* tetragonal ZrHf$_2$SiO$_8$ in #111: r2SCAN meta-GGA calculated minimum direct band gap 4.422 eV
* tetragonal CaLi$_2$GeSe$_4$ in #121: GW (G0W0@HSE06) calculated minimum direct band gap 2.760 eV
* cubic VNaN$_2$ in #227: HSE06 hybrid DFT calculated minimum direct band gap 1.322 eV, Hill-averaged shear modulus G$_H$ 21.92 GPa, Young's modulus (Voigt–Reuss–Hill average) 61.96 GPa, elastic constant C$_{11}$ 135.5 GPa, elastic constant C$_{12}$ 111.3 GPa, elastic constant C$_{44}$ 32.62 GPa
* IF3 in P-1: rev-vdW-DF2 (remark: doubtful: it relaxed to a cell whose proportions differ from the given one's by over 8%) calculated minimum direct band gap 1.428 eV
* trigonal Ba$_3$P$_2$O$_2$Se$_6$ in #164, on the lattice of Ba3P2O2S6: GW (G0W0@PBEsol) calculated minimum direct band gap 1.946 eV
* monoclinic SiH$_4$ in #15, at 8 GPa: r2SCAN0 calculated minimum direct band gap 7.240 eV, median optical transition energy 10.46 eV
* orthorhombic TiCaO$_3$ in #38: HSE06 hybrid DFT calculated minimum direct band gap 4.481 eV, hole effective mass (harmonic mean over directions) 1.220 m_e [observed: TiCaO3 (orthorhombic perovskite, Pnma): smallest direct gap 3.5 eV (Gamma-Gamma, approximate)]
* orthorhombic Ba$_3$SiO in #74: HSE06 hybrid DFT calculated minimum direct band gap 0.374 eV, hole effective mass (harmonic mean over directions) 0.215 m_e
* rhombohedral ZrCaN$_2$ in #166, on the lattice of SrZrN2: evGW0@r2SCAN calculated minimum direct band gap 2.125 eV
* Cl in Cmce, at 3 GPa: r2SCAN+D3(BJ) calculated minimum direct band gap 2.650 eV
* 4H-Ge in #194, +3% shear strain between [11-20] and [1-100]: r2SCANh calculated minimum direct band gap 0.552 eV, median optical transition energy 3.960 eV
* InGeO3 in P-31m: HSE06 hybrid DFT calculated minimum direct band gap 3.015 eV, hole effective mass (harmonic mean over directions) 0.800 m_e
* C2H6IN in Pbca: HSE06+D3 calculated minimum direct band gap 3.388 eV
* tetragonal ZnPb$_4$S$_5$ in #79, on the lattice of Pb4CdS5: HSE06 hybrid DFT calculated minimum direct band gap 1.874 eV, hole effective mass (harmonic mean over directions) 0.445 m_e
* CsKGe2As2 in P3m1: HSE06 hybrid DFT calculated minimum direct band gap 0.674 eV, hole effective mass (harmonic mean over directions) 0.280 m_e
* monoclinic HgK$_2$Se$_2$ in #12: evGW0@r2SCAN calculated minimum direct band gap 3.882 eV
* monoclinic Y$_2$SSe$_2$ in #12: HSE06 hybrid DFT calculated minimum direct band gap 2.725 eV
* tetragonal ordered Ge$_{0.5}$Si$_{0.5}$O$_2$ in #113, -0.8% biaxial strain in the (100) plane: DFT (PBEsol) calculated minimum direct band gap 3.120 eV
* trigonal TiHf$_2$SSe$_5$ in #156, +0.5% biaxial strain in the (0001) plane: HSE06+D3 calculated minimum direct band gap 0.858 eV, strain energy E$_s$ 0.584 meV atom⁻¹, ⟨σ$_∥$⟩ (tension positive) 0.796 GPa
* cyclododecasulfur (S), at 6 GPa: HSE06+D3(BJ) calculated minimum direct band gap 2.763 eV
* monoclinic XeC$_2$O$_4$F$_2$ in #12: HSE06+D3(BJ) calculated minimum direct band gap 5.572 eV
* β-PbO, +1.6% uniaxial strain along [001]: CAM-B3LYP calculated minimum direct band gap 6.308 eV [observed: unstrained PbO (P4/nmm): smallest direct gap 2.84 eV (300 K, optical absorption)]
* trigonal Bi$_2$ZnS$_4$ in #164: HSE06+D3 calculated minimum direct band gap 1.247 eV
* rhombohedral AgNCO in #160: GW (G0W0@PBE) calculated minimum direct band gap 3.521 eV
* C4H9N5 in C2/c: B3PW91 calculated minimum direct band gap 7.303 eV
* rhombohedral PbCdF$_6$ in #148, at 6 GPa: evGW0@r2SCAN calculated minimum direct band gap 5.840 eV
* Mo4SSe3Te4 in Cm, at 6 GPa: PBE0@PBE calculated minimum direct band gap 2.013 eV
* monoclinic InScLa$_2$O$_6$ in #14: DFT (PBEsol) calculated minimum direct band gap 3.690 eV
* rhombohedral Pb$_5$Mg$_2$Se$_2$Te$_5$ in #160: HSE06 hybrid DFT calculated minimum direct band gap 0.967 eV
* rhombohedral Bi$_2$ScNaO$_6$ in #146: revPBE0 calculated minimum direct band gap 2.378 eV
* C20H17ClN2O4 in P1: evGW0@PBEsol calculated minimum direct band gap 5.787 eV
* vacancy-ordered double perovskite PtCs$_2$Cl$_6$, -0.8% uniaxial strain along [110]: WC calculated minimum direct band gap 1.800 eV [observed: unstrained PtCs2Cl6 (Fm-3m): optical gap 2.16 eV (powder)]